{"compound": "AlBN2", "space_group": "P3m1", "system": "(0001) biaxial strain, ε = -2%", "method": "DFT (LDA)", "hole effective mass (harmonic mean over directions) [mₑ]": 0.886}
{"compound": "ordered ZnSe0.5Te0.5", "space_group": "P3m1", "system": "-1.2% [0001] uniaxial strain", "method": "PET-OMat-S+D3(BJ) (machine-learned potential)", "V/N [Å³ per atom]": 25.3}
{"compound": "TiSiN2O", "space_group": "P2_1", "system": "(001) biaxial strain, ε = +4.5%", "method": "DFT (LDA)", "E(ε) − E(0) [meV atom⁻¹]": 30.40, "mean in-plane normal stress in the tension-positive convention [GPa]": 8.191}
{"compound": "Cs3ZnCl5", "space_group": "I4/mcm", "expt.": "volume 34.39 Å³/atom (292 K, diffraction)", "method": "MACE-MPA-0+D3(BJ) (machine-learned potential)", "V/N [Å³ per atom]": 34.6}
{"compound": "purple plague (AuAl2)", "space_group": "Fm-3m", "expt.": "volume 18.00 Å³/atom (diffraction)", "method": "LAK", "V/N [Å³ per atom]": 18.3}
{"compound": "SnGeSi2O8", "space_group": "P1", "method": "DFT-PBE", "lattice parameter a [angstrom]": 5.353, "lattice parameter b [angstrom]": 5.576, "unit-cell edge length c [angstrom]": 7.326, "ρ [g/cm³]": 2.943, "mean NN distance [angstrom]": 1.679, "shortest bond length from Sn to its first coordination sphere [angstrom]": 1.933}
{"compound": "ordered Ge0.5Si0.5O2", "space_group": "Cmmm", "method": "GW (G₀W₀@PBE)", "calculated band gap Eg [eV]": 5.54}
{"compound": "TiSnS4", "space_group": "Imma", "method": "MACE-MPA-0 (machine-learned potential)", "enthalpy of formation [eV atom⁻¹]": -0.80}
{"compound": "Ta6CN2", "space_group": "C2/m", "system": "(001) biaxial strain, ε = +1.2%", "method": "DFT (r2SCAN)", "V/N [Å³ per atom]": 13.7}
{"compound": "ScInSi2O7", "space_group": "C2", "system": "(010) biaxial strain, ε = +2%", "method": "DFT-PBEsol", "remark": "doubtful", "hole effective mass (harmonic mean over directions) [mₑ]": 2.279}
{"compound": "Ag3Cu2In", "space_group": "P-6m2", "system": "biaxially strained by +3% in the (0001) plane, cell otherwise fixed", "method": "DFT-PBE", "mean NN distance [angstrom]": 2.797, "shortest bond length from In to its first coordination sphere [angstrom]": 2.816, "longest In–neighbour distance in the first coordination sphere [angstrom]": 3.055}
{"compound": "TaVO5", "space_group": "P2_1/m", "method": "B3LYP", "calculated lowest direct bandgap [eV]": 3.493}